Calculated properties

KNbO2 in P63/mmc was studied in r²SCAN, where its formation energy from the elements equals -2.28 eV/atom.

Within r²SCAN, Sc2GeSe in Cmcm, no. 63 is found to have a volumetric mass density of 5.08 g cm⁻³, an energy relative to competing phases of 45 meV/atom, a cohesive energy Ec of 5.00 eV/atom and a N(EF) of 0.40 per eV per atom.

Bi15MoAs8S12 in P3m1, no. 156 was studied in r2SCAN+rVV10, where its modulus of elasticity in shear equals 26 GPa and its Young modulus equals 65 GPa.

Within r²SCAN, Fe2TaN3 in Cmc21, no. 36 is found to have a bulk elastic modulus of 126 GPa.

Within HSE06 with spin-orbit coupling, Ca2SnTe3 in P-3m1 is found to have a difference between the direct and fundamental band gaps (HSE06+SOC) of 0.00 eV and a HSE06 band gap reduction due to spin-orbit coupling of 0.20 eV.

Ni3InBi in Pnma was studied in HSE, where its magnetic moment per atom equals 0.04 μB per atom.

Na2Ca6Mn8Si15H3O42(BO3) in P1, no. 1 (gap: HSE06, wavelength: 589, thickness: 500) was studied in r2SCAN+U with independent particles and HSE06's gap, where absorption reaches 1 per μm (remark: by direct transitions alone, 0.88 eV above the indirect gap), where its absorption onset (α = 1 μm⁻¹) equals 4.98 eV.

A (130)-oriented surface of Ti2Cr2ZnSi7 in C2/c, no. 15 was studied in r²SCAN, where its γ_surf equals 1.53 J/m^2.

YMnSi in P4/nmm (elements: metals) was studied in r²SCAN, where its ΔE for the lowest-energy site swap of two unlike atoms equals 2.83 eV.

A (105)-oriented surface of CaPt2Al2 in I4/mmm, no. 139 was studied in r²SCAN, where its γ_surf equals 1.28 J/m^2.

Within r²SCAN, Ru2Pd in P-3m1, no. 164 is found to have a formation energy from the elements of 0.05 eV/atom.

InGa2O4F in R-3m, no. 166 was studied in r2SCAN+rVV10, where its V/N equals 11.5 A^3/atom.

TlVO3 in P21/m, no. 11 (ion: O, by: vacancy, directions: 1) was studied in a learned potential (on structures that it relaxed and DFT didn't), where its Em(V_O) along the lowest-barrier path (MLIP) equals 0.11 eV.

Within r²SCAN, La2CuAlO6 in R-3, no. 148 is found to have a V/N of 11.3 A^3/atom.

N_O in PbGe2O5 in P21/c, no. 14 was studied in the study of a defect (r2SCAN, against HSE06's band edges), where its defect formation energy (DFE) with EF at the center of the band gap, under defect-favoring growth conditions equals 2.06 eV.

Measurements on CrCl3 (R-3) find an ordered moment of 2.86 μB (single crystal, for Cr, 5.5 K, single-crystal neutron diffraction) and a saturation magnetisation of 0.39 T (BiI3 type). rhombohedral CrCl3 in R-3, no. 148 was studied in r2SCAN+rVV10 (remark: the magnetic order is undecided), where its largest atomic magnetic moment equals 2.70 Bohr magnetons, its μ0M equals 0.40 T and its magnetic energy difference ΔE = E_other − EFM (lowest-energy other order) equals 0.0 meV per magnetic atom.

Sc2GaAlO6 in P31m was studied in HSE06+D3, where its magnetic moment per atom equals 0.00 μB per atom.

Within r2SCAN+rVV10, KTaWMoSe6 in P-6, no. 174 (spin-paired calculation) is found to have a V/N of 25.1 A^3/atom.

Within HSE06, as a correction to r2SCAN+rVV10, a (0001)-oriented surface of Mg4W3Mo2N10H2 in P63/mmc, no. 194 is found to have an IP (HSE06, most stable facet) of 1.67 eV and an electron affinity χ calculated with HSE06 of 0.58 eV.

pyrochlore TlNbO3 was studied in r2SCAN+rVV10, where its bulk elastic modulus equals 142 GPa.

YHf2WRe5 in Cmcm, no. 63 was studied in r²SCAN, where its bulk elastic modulus equals 245 GPa.

Within RPBE, the (001) surface of LaFe2P2 in I4/mmm is found to have an E_ads(H) from RPBE of -0.42 eV, an E_ads(N) from RPBE of -0.46 eV and a hydrogen adsorption energy minus nitrogen adsorption energy calculated with the RPBE functional of 0.04 eV.

Within HSE, Rb2Zn2BeSe4 in Ibam, no. 72 is found to have a theoretical min. direct gap of 3.35 eV, a volumetric mass density of 4.45 g cm⁻³ and an energy relative to competing phases of 8 meV/atom.

Within r²SCAN, La15Cu16InO16S16 in I4mm is found to have a V/N of 16.8 A^3/atom.